Q: What does r2SCAN give for hexagonal close-packed zirconium?
A: The lattice constant a is 3.246 Å and the lattice constant c is 5.152 Å.
In the lab, it shows a = 3.231, c = 5.146 Å (α, hexagonal).

Task: estimate the PBE result for the point defect Nb_Zr in BZO (Cmmm) (+1.2% equibiaxial strain parallel to (110), Nb doping level 16.7%).
Answer: lattice constant a 5.892 Å, lattice constant b 6.056 Å, lattice constant c 4.282 Å, mean distance from the doped site to its 6 nearest neighbours 2.061 Å and change in volume per atom -0.745 %

Q: What does PBE give for the point defect Pb_Sn (site 6 of 6) in AuCu2Sn3 (Cm) (16.7% Pb substitution)?
A: The lattice constant a is 12.92 Å, the lattice constant b is 4.322 Å, the lattice constant c is 9.133 Å, the mean distance from the doped site to its 6 nearest neighbours is 2.856 Å and the change in volume per atom is 1.694 %.

Task: estimate the PBE+D3(BJ) result for MoSeTe (P-3m1).
Answer: lattice constant a 3.386 Å and lattice constant c 13.22 Å

Task: estimate the r2SCAN+D3(BJ) result for the point defect Bi_Mo (site 1 of 3) in Mo3NbS8 (Pmm2) (1 out of 6).
Answer: lattice constant a 3.318 Å, lattice constant b 12.04 Å, lattice constant c 5.751 Å, mean distance from the doped site to its 6 nearest neighbours 2.630 Å and change in volume per atom 5.562 %

Q: What does PBEsol give for the point defect Pd_Ni (next to 8 Ni and 4 Pt) in FeNi5Pt2 (P4/mmm) (20% Pd substitution)?
A: The lattice constant a is 5.269 Å, the lattice constant c is 3.547 Å, the mean distance from the doped site to its 12 nearest neighbours is 2.633 Å and the change in volume per atom is 4.570 %.

Task: estimate the PBE+D3(BJ) result for HfNbS4 (P-3m1).
Answer: lattice constant a 3.469 Å and lattice constant c 11.46 Å

Task: estimate the PBEsol result for monoclinic potassium hexachlorostannate(IV).
Answer: lattice constant a 7.030 Å, lattice constant b 7.248 Å and lattice constant c 12.10 Å
Experimentally, it has a = 6.983, b = 7.012 Å (40 K, neutron powder diffraction, on the paper's own axes).

Task: estimate the PBE result for GeNiTi (Pnma).
Answer: lattice constant a 6.262 Å, lattice constant b 3.754 Å, lattice constant c 7.169 Å, density 7.062 g/cm³, mean distance to the nearest neighbour 2.456 Å and mean distance from Ge to its 9 nearest neighbours 2.540 Å
Experimentally, GeNiTi (Pnma) has a = 6.244, b = 3.747, c = 7.147 Å (powder, experimental cell quoted from ICSD 53862, on the paper's own axes) and a density of 7.11 g/cm³ (NiTiSi type, 293 K, X-ray density, X-ray diffraction).

Task: estimate the PBEsol result for Ge2STe (Pm).
Answer: lattice constant a 4.176 Å, lattice constant b 3.964 Å and lattice constant c 5.820 Å

Q: What does PBEsol give for B2NP (R3m)?
A: The lattice constant a is 2.893 Å, the lattice constant c is 14.41 Å, the density is 3.175 g/cm³, the mean distance to the nearest neighbour is 1.684 Å and the shortest distance between two atoms is 1.575 Å.

Q: What does r2SCAN give for the point defect Bi_Pb in GePb (F-43m) (12.5% Bi substitution)?
A: The lattice constant a is 6.371 Å, the mean distance from the doped site to its 4 nearest neighbours is 2.814 Å and the change in volume per atom is 1.231 %.

Q: What does PBE give for GeMoSi3W (Amm2)?
A: The lattice constant a is 4.603 Å, the lattice constant b is 4.600 Å and the lattice constant c is 7.968 Å.

Q: What does PBE give for HfN3TiZr (Imm2)?
A: The lattice constant a is 3.167 Å, the lattice constant b is 4.482 Å, the lattice constant c is 9.501 Å, the density is 8.855 g/cm³, the mean distance to the nearest neighbour is 2.212 Å and the shortest distance between two atoms is 2.200 Å.

Q: What does r2SCAN+D3(BJ) give for GaInSSe (R3m)?
A: The lattice constant a is 3.798 Å, the lattice constant c is 48.56 Å, the density is 4.854 g/cm³, the mean distance to the nearest neighbour is 2.493 Å and the mean spacing of the layers is 8.093 Å.

Task: estimate the PBEsol result for Ge5N8Si (Cc).
Answer: lattice constant a 8.162 Å, lattice constant b 14.06 Å, lattice constant c 5.899 Å and β of the conventional cell 90.11 °

Task: estimate the PBE+D3(BJ) result for SbTe (P-3m1).
Answer: lattice constant a 4.295 Å and lattice constant c 23.33 Å
In experiments on SbTe (P-3m1), a = 4.26, c = 23.9 Å (BiSe type).

Task: estimate the PBEsol result for the point defect Al_Cd in cubic cadmium(II) telluride (1 out of 16).
Answer: lattice constant a 6.496 Å, mean distance from the doped site to its 4 nearest neighbours 2.673 Å and change in volume per atom -0.021 %

Task: estimate the PBEsol result for Cd2SeTe (P-4m2).
Answer: lattice constant a 4.461 Å and lattice constant c 6.273 Å

Q: What does PBE+D3(BJ) give for HfZrS2Se2 (C2/m)?
A: The lattice constant a is 13.40 Å, the lattice constant b is 3.668 Å, the lattice constant c is 6.351 Å, the density is 5.894 g/cm³, the mean distance to the nearest neighbour is 2.591 Å and the β of the conventional cell is 117.4 °.

Q: What does r2SCAN give for C2SiW (R3m)?
A: The lattice constant a is 3.100 Å and the lattice constant c is 16.78 Å.

Task: estimate the r2SCAN+D3(BJ) result for Br substituting for Te (site 2 of 3) in Bi2Sb2Se3Te3 (R3m) (1 in 12).
Answer: lattice constant a 4.225 Å, lattice constant c 60.08 Å, mean distance from the doped site to its 3 nearest neighbours 3.010 Å and change in volume per atom 0.322 %

Q: What does r2SCAN give for the point defect Ag_Ni (next to 2 Al, 6 Ni and 6 Si) in Al2CoNi4Si3 (Amm2) (25% Ag substitution)?
A: The lattice constant a is 2.724 Å, the lattice constant b is 3.955 Å, the lattice constant c is 23.54 Å, the mean distance from the doped site to its 14 nearest neighbours is 3.093 Å and the change in volume per atom is 15.09 %.

Q: What does PBE give for ClO3Rb (R3m)?
A: The lattice constant a is 6.065 Å.
In experiments on it, a = 6.092, c = 8.173 Å (diffraction).

Q: What does rVV10 give for WMo3SeTe7 (P3m1)?
A: The lattice constant a is 3.565 Å and the lattice constant c is 28.22 Å.

Q: What does PBE give for CdSn2O3 (C2/m)?
A: The lattice constant a is 10.05 Å, the lattice constant b is 5.586 Å, the lattice constant c is 8.724 Å, the density is 5.898 g/cm³, the mean distance to the nearest neighbour is 2.194 Å and the β of the conventional cell is 113.9 °.

Q: What does PBE give for Mg5O6Zn (C2/m)?
A: The lattice constant a is 10.00 Å, the lattice constant b is 3.019 Å, the lattice constant c is 8.530 Å, the density is 4.031 g/cm³, the mean distance to the nearest neighbour is 2.122 Å and the β of the conventional cell is 115.2 °.

Q: What does PBE+D3(BJ) give for Ga2SSe (P-3m1)?
A: The lattice constant a is 3.693 Å and the lattice constant c is 15.69 Å.

Task: estimate the PBEsol result for C2GeSi5 (R3m).
Answer: lattice constant a 3.310 Å, lattice constant c 36.42 Å, density 3.417 g/cm³, mean distance to the nearest neighbour 2.073 Å and shortest distance between two atoms 1.901 Å

Task: estimate the PBE result for Ga2LiRu (Fm-3m).
Answer: lattice constant a 6.070 Å, density 7.350 g/cm³, mean distance to the nearest neighbour 2.628 Å and shortest distance between two atoms 2.628 Å
Measurements on Ga2LiRu (Fm-3m) find a = 6.077 Å (diffraction).

Task: estimate the LDA result for S substituting for As in Al2PAs (P-4m2) (1 in 8).
Answer: lattice constant a 3.884 Å, lattice constant c 5.550 Å, mean distance from the doped site to its 4 nearest neighbours 2.418 Å and change in volume per atom -1.229 %

Q: What does PBEsol give for the point defect C_N in NNbTa (P3m1) (1 out of 9)?
A: The lattice constant a is 3.098 Å, the lattice constant c is 4.822 Å, the mean distance from the doped site to its 6 nearest neighbours is 2.164 Å and the change in volume per atom is 0.263 %.